Simulation summary

compound, symmetry, case, observed, functional, remark, result
NiCoCrO₄, P4₁22, -, -, r2SCAN+U, -, volume per atom 10.1 Å3/atom
GaCrS3, Pnma, -, -, DFT (r2SCAN), -, dE_g/dP 0.5 meV/GPa; calculated band-gap deformation potential dE_g/d ln V -0.02 eV; calculated hydrostatic deformation potential of the lowest direct gap (dE/d ln V) 0.34 eV; logarithmic derivative of the magnetic moment with respect to volume 0.27; bulk modulus (K) 42.1 GPa
ZrIr4Zn2Ga, P4/mmm, -, -, DFT (r2SCAN), -, real part of the dielectric function at 633 nm 10; absorptive part ε2 of the complex permittivity for 633 nm light 16
Cs₂PbZn₂Se₄, C2/m, -, -, r2SCAN+rVV10, -, "Cs 5p orbital occupancy per atom 6.0; cesium 5p band centre (filled states only, valence band top at zero) -8.71 eV; Pb 6s orbital occupancy per atom 2.0; lead 6s band centre (filled states only, valence band top at zero) -6.98 eV; Pb 6p orbital occupancy per atom 1.6; Zn 3d orbital occupancy per atom 10"
Zr₂ZnAl, Cmmm, -, -, DFT (r2SCAN), -, calculated band gap Eg 0.00 eV
Nb₂Ru₃Al, Cmmm, 99Ru Mössbauer effect, -, DFT (r2SCAN), -, average Mössbauer isomer shift (IS) referenced to ruthenium metal -0.15 mm/s
Ti₁₀CoSb₅, I422, -, -, DFT (r2SCAN), -, bulk elastic modulus 125 GPa
FeS2O6, P-1, -, -, r2SCAN+U, -, me* 8.30 m₀
Ti2Co2Pt, P4/mbm, -, -, DFT (r2SCAN), -, ε2 at 0.5 eV excluding the intraband (Drude) term 91; ε2 at 0.75 eV excluding the intraband (Drude) term 51; ε2 at 1 eV excluding the intraband (Drude) term 40; ε2 at 1.25 eV excluding the intraband (Drude) term 33; ε2 at 1.5 eV excluding the intraband (Drude) term 30; ε2 at 2 eV excluding the intraband (Drude) term 24
Na₃Mn₂TaSe₆, C2/m, -, -, DFT (r2SCAN), -, net magnetic moment μ 0.00 Bohr magnetons per atom
Ni₉Zn₂Ga, P4/mmm, -, -, DFT (r2SCAN), -, volume per atom 11.0 Å3/atom
Rb₂Al₂O(AsO₄)₂, P1̄, -, -, r2SCAN shifted to the HSE06 gap, -, static index of refraction (electronic only) 1.58; high-frequency dielectric constant 2.49; refractive index at a wavelength of 589 nm 1.59; birefringence in the long-wavelength limit 0.030; birefringence at 589 nm 0.031; Abbe number Vd 61
Ba₂RhPtBi₄, Amm2, -, -, r2SCAN+rVV10, -, ε2 at 3 eV excluding the intraband (Drude) term 9.5; ε2 at 5 eV excluding the intraband (Drude) term 8.3
Li2TiSe3, C2/m, -, -, r2SCAN shifted to the HSE06 gap, -, calculated absorption onset relative to the band gap 0.29 eV; direct absorption onset at α = 10 μm⁻¹ 1.57 eV; α_dir(589 nm) 28 per μm; limiting efficiency of a 0.5-micrometre-thick solar cell based on the direct absorption spectrum 24.7 %
Y₆CSe₃S₂, C2/m, -, -, DFT (r2SCAN), -, ε2 at 3 eV excluding the intraband (Drude) term 4.1; ε2 at 5 eV excluding the intraband (Drude) term 6.8
BaAu₂SiSe₄, I222, -, -, r2SCAN+rVV10, -, dE_g/dP -165 meV/GPa; calculated band-gap deformation potential dE_g/d ln V 5.46 eV; calculated hydrostatic deformation potential of the lowest direct gap (dE/d ln V) 5.75 eV; bulk modulus (K) 33.0 GPa
Mg₈NiPt₂, C2/m, -, -, DFT (r2SCAN), -, EFG tensor eigenvalue Vzz for Ni -1.48 ×10²¹ V/m²; electric field gradient asymmetry η at the nickel nucleus 0.22; absolute value of the nuclear quadrupole coupling constant of nickel 5.79 MHz; highest nuclear quadrupole resonance frequency of nickel 2.92 MHz
YbSnBr₄, P2/m, -, -, hybrid DFT (HSE06), -, calculated band gap Eg 2.20 eV
Ba₆Au₃IBr₂, C2/m, -, -, r2SCAN+rVV10, -, volume per atom 38.8 Å3/atom
Rb₂KH₃, Immm, -, -, r2SCAN+rVV10, -, Bader volume averaged over Rb sites 31.3 Å³; Bader volume averaged over K sites 24.6 Å³; Bader volume averaged over H sites 20.8 Å³
KSrPS₄, Pnma, -, -, r2SCAN+rVV10, -, formation enthalpy -1.37 eV atom⁻¹
Ba₂Pt₆SnSi, C2/m, -, -, DFT (r2SCAN), -, ρλ figure of merit along the worst transport axis 41.1 ×10⁻¹⁶ Ω m²
Mg₄CoZn, I4/mcm, -, -, DFT (r2SCAN), -, minimum Mg–Co interatomic distance 2.66 Å; minimum Co–Zn interatomic distance 2.76 Å
SrAgAsO₄, Imma, -, -, DFT (r2SCAN), -, electron effective mass along c 0.40 m₀; electron effective mass along the a axis 0.70 m₀; effective electron mass in the b direction 0.75 m₀
VPt₂Al₄, R3̄m, -, -, DFT (r2SCAN), -, ε2 at 0.5 eV excluding the intraband (Drude) term 21; ε2 at 0.75 eV excluding the intraband (Drude) term 36; ε2 at 1 eV excluding the intraband (Drude) term 25; ε2 at 1.25 eV excluding the intraband (Drude) term 14; ε2 at 1.5 eV excluding the intraband (Drude) term 10; ε2 at 2 eV excluding the intraband (Drude) term 9.6
LaY₂In₆, P6/mmm, -, -, DFT (r2SCAN), "metallic, and in good metals electrons carry most of the heat", ratio of bulk to shear moduli (K/G) 2.02; longitudinal wave velocity 3.79 km s⁻¹; sound velocity vT (shear mode) 2.07 km s⁻¹; Debye velocity 2.31 km s⁻¹; TD 231 K; amorphous limit of the lattice thermal conductivity 0.50 W/m-K
Au5GeBi, P4/mmm, -, -, DFT (r2SCAN), -, unscreened free-electron (Drude) plasma energy 5.49 eV; minimum Drude plasma frequency over polarization directions 4.86 eV; energy of the lowest plasmon mode 10.83 eV; negative of the ratio of the real to the imaginary part of the permittivity at 633 nm 0.42; total solar absorptance of an opaque surface 31 %; T_lum (film thickness 10 nm) 18 %
GeSe, Pmmn, -, GeSe (Pnma): band gap 1.2 eV (optical), hybrid DFT (HSE06), -, calculated band gap Eg 0.43 eV
Ba₂SiSe₂S₂, P2₁/m, -, -, r2SCAN+rVV10, -, effective electron mass in the b direction 0.51 m₀; conduction-band effective mass at 17° from the normal to the (001) plane 0.65 m₀; conduction-band effective mass at 17° from the a axis 0.85 m₀
C₈H₄Cl₁₂CuN₆, P1̄, -, -, r2SCAN+rVV10, -, valence-band separation Ev1 − Ev2 within the VBM spin channel 0.85 eV; separation of the valence-band edges of the two spin channels 0.67 eV
Sc₂Pd₉Au, P4/mmm, -, -, DFT (r2SCAN), -, 3d-projected local density of states at the Fermi level per eV per scandium atom 0.47; 4d-projected local density of states at the Fermi level per eV per palladium atom 0.81; 5d-projected local density of states at the Fermi level per eV per gold atom 0.32
K₂Na₂Nd₄Nb₂O₁₃, C2/c, -, -, DFT (r2SCAN), -, "O 2p orbital occupancy per atom 4.9; oxygen 2p band centre (filled states only, valence band top at zero) -1.69 eV"